Calculations on In₂Al₃AsSb₄ (Cm) with PET-OMat-S+D3(BJ) (machine-learned potential) yield a shear modulus (Hill average) of 25.17 GPa, a Young's modulus (Hill average) of 64.86 GPa, a Poisson's ratio (Hill average) of 0.288, a Vickers hardness (empirical estimate) of 3.801 GPa, a longitudinal speed of sound in a polycrystal of 4.179 km/s and a transverse speed of sound in a polycrystal of 2.280 km/s.
Calculations on Ba₂SrSn₂O₇ (I4/mmm) with SevenNet-l3i5 (machine-learned potential) yield a shear modulus (Hill average) of 64.04 GPa, a Young's modulus (Hill average) of 161.2 GPa, an elastic constant C11 of 210.4 GPa, an elastic constant C12 of 57.69 GPa, an elastic constant C13 of 66.83 GPa and an elastic constant C33 of 197.8 GPa.
Calculations on Mg₄Pt₃Hg (P4/mmm) with PET-OMat-S (machine-learned potential) yield a shear modulus (Hill average) of 30.71 GPa, a Young's modulus (Hill average) of 83.55 GPa, an elastic constant C11 of 152.9 GPa, an elastic constant C12 of 52.00 GPa, an elastic constant C13 of 93.96 GPa and an elastic constant C33 of 111.7 GPa.
With SevenNet-l3i5 (machine-learned potential), we obtain for Cs₂YScSe₄ (P3̄m1) (on the lattice of Cs2YScS4) a shear modulus (Hill average) of 23.30 GPa, a Young's modulus (Hill average) of 62.06 GPa, an elastic constant C11 of 80.10 GPa, an elastic constant C12 of 46.16 GPa, an elastic constant C13 of 50.12 GPa and an elastic constant C33 of 107.7 GPa.
Calculations on CsScZnF₆ (P312) with PET-MAD-S 1.6+D3(BJ) (machine-learned potential) yield a shear modulus (Hill average) of 12.99 GPa, a Young's modulus (Hill average) of 34.85 GPa, an elastic constant C11 of 69.00 GPa, an elastic constant C12 of 40.62 GPa, an elastic constant C13 of 23.01 GPa and an elastic constant C33 of 40.24 GPa.
Calculations on Pb₂MgSn₃S₆ (C2/m) with PET-MAD-S 1.6 (machine-learned potential) yield a shear modulus (Hill average) of 17.49 GPa, a Young's modulus (Hill average) of 45.09 GPa, a Poisson's ratio (Hill average) of 0.289, a longitudinal speed of sound in a polycrystal of 3.283 km/s, a transverse speed of sound in a polycrystal of 1.788 km/s and an elastic Debye temperature of 203.2 K.
With SevenNet-0 (machine-learned potential), we obtain for La₂OsCuSi₄ (Amm2) a shear modulus (Hill average) of 29.92 GPa, a Young's modulus (Hill average) of 81.76 GPa, a Poisson's ratio (Hill average) of 0.366, a longitudinal speed of sound in a polycrystal of 4.492 km/s, a transverse speed of sound in a polycrystal of 2.062 km/s and an elastic Debye temperature of 259.2 K.
Calculations on CsRbCd2Bi2 (P4mm) with PET-MAD-S 1.6 (machine-learned potential) yield a shear modulus (Hill average) of 9.79 GPa, a Young's modulus (Hill average) of 24.54 GPa, an elastic constant C11 of 36.33 GPa, an elastic constant C12 of 5.49 GPa, an elastic constant C13 of 10.79 GPa and an elastic constant C33 of 23.43 GPa.
Calculations on 4H-Si with optB88-vdW yield a shear modulus (Hill average) of 65.98 GPa, a Young's modulus (Hill average) of 158.2 GPa, an elastic constant C11 of 183.8 GPa, an elastic constant C12 of 46.67 GPa and an elastic constant C13 of 31.29 GPa. In experiments on Si (Fd-3m), the shear modulus is 66.6 GPa (isotropic aggregate from single-crystal elastic data) and the Young's modulus is 161 GPa (polycrystal, approximate value).
Calculations on TiAu5As (P4/mmm) with PET-OMat-S (machine-learned potential) yield a shear modulus (Hill average) of 20.42 GPa, a Young's modulus (Hill average) of 57.59 GPa, an elastic constant C11 of 121.7 GPa, an elastic constant C12 of 97.16 GPa, an elastic constant C13 of 95.07 GPa and an elastic constant C33 of 149.0 GPa.
Calculations on Ge₄SeTe₃ (Pm) with PET-MAD-S 1.6 (machine-learned potential) yield a shear modulus (Hill average) of 22.47 GPa, a Young's modulus (Hill average) of 54.15 GPa, a Poisson's ratio (Hill average) of 0.205, a longitudinal speed of sound in a polycrystal of 3.235 km/s, a transverse speed of sound in a polycrystal of 1.970 km/s and an elastic Debye temperature of 216.1 K.
With PET-OMat-S (machine-learned potential), we obtain for YAgCuPb (F4̄3m) a shear modulus (Hill average) of 15.73 GPa, a Young's modulus (Hill average) of 43.87 GPa, an elastic constant C11 of 76.66 GPa, an elastic constant C12 of 66.00 GPa, an elastic constant C44 of 31.19 GPa and a Poisson's ratio (Hill average) of 0.395.
With MACE-MPA-0 (machine-learned potential), we obtain for SiSn (P63mc) a shear modulus (Hill average) of 26.28 GPa, a Young's modulus (Hill average) of 69.91 GPa, an elastic constant C11 of 104.7 GPa, an elastic constant C12 of 53.58 GPa, an elastic constant C13 of 46.84 GPa and an elastic constant C33 of 113.7 GPa.
With PET-OMat-S (machine-learned potential), we obtain for Co₈Ge (I4/mmm) a shear modulus (Hill average) of 83.86 GPa, a Young's modulus (Hill average) of 215.1 GPa, an elastic constant C11 of 289.2 GPa, an elastic constant C12 of 84.53 GPa, an elastic constant C13 of 123.7 GPa and an elastic constant C33 of 241.8 GPa.
With SevenNet-0 (machine-learned potential), we obtain for Ti₃SnO (Pm3̄m) a shear modulus (Hill average) of 37.60 GPa, a Young's modulus (Hill average) of 103.4 GPa, an elastic constant C11 of 174.2 GPa, an elastic constant C12 of 118.8 GPa, an elastic constant C44 of 46.20 GPa and a Poisson's ratio (Hill average) of 0.374.
With SevenNet-0 (machine-learned potential), we obtain for ZrW₂AlC₄ (C2/m) a shear modulus (Hill average) of 35.37 GPa, a Young's modulus (Hill average) of 102.2 GPa, a Poisson's ratio (Hill average) of 0.444, a longitudinal speed of sound in a polycrystal of 5.936 km/s, a transverse speed of sound in a polycrystal of 1.879 km/s and an elastic Debye temperature of 285.9 K.
With PET-OMat-S+D3(BJ) (machine-learned potential), we obtain for LiCuHgSiS₄ (I4̄) a shear modulus (Hill average) of 23.62 GPa, a Young's modulus (Hill average) of 62.89 GPa, an elastic constant C11 of 86.34 GPa, an elastic constant C12 of 55.81 GPa, an elastic constant C13 of 51.29 GPa and an elastic constant C33 of 73.58 GPa.
Calculations on HfPd₂Al (P6₃/mmc) with PET-OMAD-S (machine-learned potential) yield a shear modulus (Hill average) of 55.92 GPa, a Young's modulus (Hill average) of 149.4 GPa, an elastic constant C11 of 233.5 GPa, an elastic constant C12 of 124.7 GPa, an elastic constant C13 of 94.23 GPa and an elastic constant C33 of 274.9 GPa.
Calculations on Ni₂CuIn₄ (R3̄m) (on the lattice of Ni2AuIn4) with SevenNet-0 (machine-learned potential) yield a shear modulus (Hill average) of 17.84 GPa, a Young's modulus (Hill average) of 48.83 GPa, an elastic constant C11 of 81.70 GPa, an elastic constant C12 of 51.42 GPa, an elastic constant C13 of 52.15 GPa and an elastic constant C33 of 83.18 GPa.
With MACE-MPA-0 (machine-learned potential), we obtain for Fe₃Ni (Cmmm) a shear modulus (Hill average) of 69.13 GPa, a Young's modulus (Hill average) of 185.4 GPa, an energy relative to the R-3m structure of -22.92 meV/atom, a Poisson's ratio (Hill average) of 0.341, a longitudinal speed of sound in a polycrystal of 5.995 km/s and a transverse speed of sound in a polycrystal of 2.948 km/s.
Calculations on LuIn₂ (P6/mmm) with MACE-MPA-0 (machine-learned potential) yield a shear modulus (Hill average) of 21.83 GPa, a Young's modulus (Hill average) of 57.57 GPa, an elastic constant C11 of 84.95 GPa, an elastic constant C12 of 61.08 GPa, an elastic constant C13 of 30.29 GPa and an elastic constant C33 of 73.86 GPa.
Calculations on cubic NaTaO₃ (Pm3̄m) with PBEsol yield a shear modulus (Hill average) of 116.6 GPa, a Young's modulus (Hill average) of 294.6 GPa, an elastic constant C11 of 475.1 GPa, an elastic constant C12 of 73.69 GPa and an elastic constant C44 of 79.74 GPa.
Calculations on K2Hf2O5 (C2/m) with MACE-MPA-0 (machine-learned potential) yield a shear modulus (Hill average) of 22.26 GPa, a Young's modulus (Hill average) of 57.96 GPa, a Poisson's ratio (Hill average) of 0.302, a longitudinal speed of sound in a polycrystal of 3.929 km/s, a transverse speed of sound in a polycrystal of 2.092 km/s and an elastic Debye temperature of 262.2 K.
With vdW-DF3-opt1, we obtain for cinnabar (HgS) a shear modulus (Hill average) of 14.33 GPa, a Young's modulus (Hill average) of 36.11 GPa, an elastic constant C11 of 40.94 GPa, an elastic constant C12 of 10.68 GPa and an elastic constant C13 of 18.66 GPa. When it is measured, the C11 is 35.36 GPa (α (cinnabar), single crystal, constant electric field), the C12 is 7.02 GPa (cinnabar, single crystal) and the C13 is 8.66 GPa (α (cinnabar), single crystal, constant electric field).
Calculations on Cs₂Ca₂PAs (P4mm) with r2SCAN yield a shear modulus (Hill average) of 12.21 GPa, a Young's modulus (Hill average) of 31.12 GPa, an elastic constant C11 of 48.88 GPa, an elastic constant C12 of 7.79 GPa and an elastic constant C13 of 14.78 GPa.
With PET-MAD-S 1.6 (machine-learned potential), we obtain for Fr₈Pd₄Bi₃Sb (Imm2) a shear modulus (Hill average) of 6.65 GPa, a Young's modulus (Hill average) of 17.87 GPa, a Poisson's ratio (Hill average) of 0.342, a longitudinal speed of sound in a polycrystal of 1.945 km/s, a transverse speed of sound in a polycrystal of 0.953 km/s and an elastic Debye temperature of 91.73 K.
With PET-OMat-S (machine-learned potential), we obtain for VPd3 (P63/mmc) a shear modulus (Hill average) of 63.01 GPa, a Young's modulus (Hill average) of 167.9 GPa, a Poisson's ratio (Hill average) of 0.333, a longitudinal speed of sound in a polycrystal of 4.904 km/s, a transverse speed of sound in a polycrystal of 2.456 km/s and an elastic Debye temperature of 334.7 K. Experimentally, VPd3 (I4/mmm) has a shear modulus of 75.5 GPa (ultrasonic sound velocities at 10 MHz), a longitudinal speed of sound of 5.137 km/s (polycrystal, ultrasonic) and a transverse speed of sound of 2.66 km/s (by ultrasonic measurement, on a polycrystal).
With PET-OMAD-S (machine-learned potential), we obtain for TaRh (Pmma) a shear modulus (Hill average) of 76.54 GPa, a Young's modulus (Hill average) of 207.4 GPa, a Poisson's ratio (Hill average) of 0.355, a longitudinal speed of sound in a polycrystal of 4.714 km/s, a transverse speed of sound in a polycrystal of 2.235 km/s and an elastic Debye temperature of 301.0 K.
Calculations on NbCo2Cu (I4/mmm) with MACE-MPA-0 (machine-learned potential) yield a shear modulus (Hill average) of 79.70 GPa, a Young's modulus (Hill average) of 211.4 GPa, an elastic constant C11 of 272.1 GPa, an elastic constant C12 of 137.1 GPa, an elastic constant C13 of 190.1 GPa and an elastic constant C33 of 253.9 GPa.
Calculations on TaMo₈ (I4/mmm) with EAM (force field) yield a shear modulus (Hill average) of 116.2 GPa, a Young's modulus (Hill average) of 302.8 GPa, an elastic constant C11 of 423.3 GPa, an elastic constant C12 of 172.0 GPa, an elastic constant C13 of 171.3 GPa and an elastic constant C33 of 420.4 GPa.
Calculations on HfNbSiGe (P2₁/m) with PET-OMat-S (machine-learned potential) yield a shear modulus (Hill average) of 71.95 GPa, a Young's modulus (Hill average) of 185.8 GPa, a Poisson's ratio (Hill average) of 0.291, a longitudinal speed of sound in a polycrystal of 5.188 km/s, a transverse speed of sound in a polycrystal of 2.817 km/s and an elastic Debye temperature of 363.6 K.
Calculations on Mn₂NiGaN (P4/mmm) with MACE-MPA-0 (machine-learned potential) yield a shear modulus (Hill average) of 70.31 GPa, a Young's modulus (Hill average) of 180.7 GPa, an elastic constant C11 of 233.7 GPa, an elastic constant C12 of 55.83 GPa, an elastic constant C13 of 101.1 GPa and an elastic constant C33 of 302.8 GPa.